DFT results

We ran GGA-PBEsol on BaPd2Sn2 in P-1 and found that its lattice constant a is 4.710 Å, its b-axis length is 4.903 Å, its c lattice constant is 6.057 Å, its density ρ is 7.969 g/cc, its average distance from each atom to its closest neighbor is 2.788 Å and its average bond length from Ba to its 18 closest atoms is 3.680 Å. Measurements on LiInS2 (Pna21) find a band gap of 3.59 eV (298 K). When lithium thioindate (LiInS2) in I4/mcm is calculated with AM05, the calculated smallest direct gap is 1.901 eV. When La2CuZn in R3m is calculated with rVV10+SOC, the DOS near E_F (about ±0.2 eV) is 1.111 states/eV per atom. We ran r2SCAN meta-GGA on CaZrO3 in R-3c and found that its directionally averaged hole effective mass (harmonic mean) is 0.779 m0. When AgHSe in Aem2 is calculated with r2SCAN meta-GGA, the calculated E_gap is 1.3 eV. We ran r2SCAN+D3(BJ) on Mg4Nb2O9 in P6_3/m and found that its CBM effective mass is 1.18 m0. We ran DSH on BaSeSO6 in R3 and found that its calculated E_gap is 7.2 eV. We ran GGA-PBEsol on V6NiPt in Pm-3 and found that its DOS near E_F (about ±0.2 eV) is 1.378 states/eV per atom, its Hill shear modulus is 106.7 GPa, its Young's modulus E in the Hill approximation is 276.9 GPa, its elastic tensor component C11 is 418.1 GPa, its elastic tensor component C12 is 133.4 GPa and its elastic tensor component C44 is 87.83 GPa. When HfTi3Si2C6 in P3m1 (+0.75% isotropic strain within the (0001) plane) is calculated with r2SCAN-L, the energy difference ΔE with respect to the unstrained lattice is 1.337 meV per atom and the mean in-plane normal stress in the tension-positive convention is 2.435 GPa. When NbW2C in Cmcm is calculated with GGA-PBEsol, the E_form is 0.0 eV per atom. We ran HSE06 hybrid DFT on LaNiN in P4_2/mmc and found that its calculated E_gap is 0.0 eV. We ran HSE06+D3 on SiBiSe3 in P-31m (on the lattice of SiBiTe3) and found that its average distance from each atom to its closest neighbor is 2.461 Å and its mean first-shell distance at the Se site is 2.324 Å. When ordered In0.8Al0.2As in Imm2 is calculated with r2SCAN meta-GGA, the minimum optical phonon frequency ω_min at the Γ point (imaginary modes negative) is 47.49 cm-1. When Be2Zn3CdSe2S2Te2 in P1 is calculated with PET-MAD-S 1.6+D3(BJ) (machine-learned potential), the E_form is -0.8 eV per atom. When unstrained PtS2 (P-3m1) is measured, the band gap is 0.95 eV. We ran HSE06+D3 on 1T-platinum disulfide (+1.5% isotropic strain within the (10-10) plane) and found that its calculated E_gap is 1.4 eV. When titanium monosulfide (TiS) in P6_3/mmc (+1.5% shear, axes [11-20] and [1-100]) is calculated with GGA-PBEsol (remark: without LO-TO splitting), the highest optical phonon frequency at Γ is 362 cm-1. When SnPb3F4Br4 in Cm (under uniaxial strain of +1.6% in the [010] direction, other dimensions fixed) is calculated with rVV10, the average distance from each atom to its closest neighbor is 2.588 Å, the minimum first-shell distance around Sn is 2.202 Å and the longest center-to-vertex distance in the Sn coordination polyhedron is 2.365 Å. When In2Ga2AlAs5 in R3m is calculated with PET-OMAD-S (machine-learned potential), the minimum optical phonon frequency ω_min at the Γ point (imaginary modes negative) is 31.94 cm-1, the Tr(κ_L)/3 at 300 K is 12.86 W m⁻¹ K⁻¹, the 300 K lattice thermal conductivity (LTC) transverse to the c axis is 14.94 W m⁻¹ K⁻¹ and the direction-averaged lattice contribution to the thermal conductivity at 300 K with every element isotopically pure is 12.93 W m⁻¹ K⁻¹. We ran MVS on Ba6TiO8 in Fm-3m (remark: doubtful) and found that its directionally averaged hole effective mass (harmonic mean) is 1.124 m0. We ran r2SCAN meta-GGA on Cs2Ba2AsSb in P4mm (at a pressure of 2 GPa) and found that its minimum optical phonon frequency ω_min at the Γ point (imaginary modes negative) is 30.70 cm-1, its average electronic part of the relative permittivity is 6.271 and its directionally averaged long-wavelength refractive index is 2.504. We ran HSE06+BSE on orthorhombic mercuric oxide and found that its binding energy of the lowest zero-momentum exciton is 0.529 eV. We ran BLYP on Ni3SnN in Pm-3m (-1.5% isotropic strain within the (111) plane) and found that its atomic volume is 13 Å³ per atom. When Ba2SnS4 in P21/m is calculated with r2SCAN+SOC, the directionally averaged hole effective mass (harmonic mean) is 0.655 m0. When Cs2ThPbS4 in P2/m is calculated with MS0, the CBM effective mass is 0.73 m0. When Zn2Cd2SeTe3 in C2 is calculated with HSE06 hybrid DFT (remark: without LO-TO splitting), the highest optical phonon frequency at Γ is 193 cm-1. When SrCd2O3 in P-3m1 is calculated with optPBE-vdW, the calculated smallest direct gap is 0.877 eV. We ran rMS-RPBEl on Sc3Cu2Zn in P4/mmm (-1% [110] uniaxial strain) and found that its calculated E_gap is 0.0 eV. We ran HISS on TiNb2WN4 in Pmm2 and found that its atomic volume is 10 Å³ per atom. When Cu2CdTiS2Se2 in C2 is calculated with GGA-PBEsol (remark: without LO-TO splitting), the highest optical phonon frequency at Γ is 405 cm-1. As measured, MgTe (P63mc) has a volume of 33.00 Å³/atom (diffraction). When magnesium telluride (MgTe) in Fm-3m is calculated with TM, the atomic volume is 26 Å³ per atom. We ran HISS on D019 MoIr3 and found that its calculated E_gap is 0.0 eV. We ran GGA-PBEsol on Si4GeSn3 in R3 and found that its E_form is 0.2 eV per atom.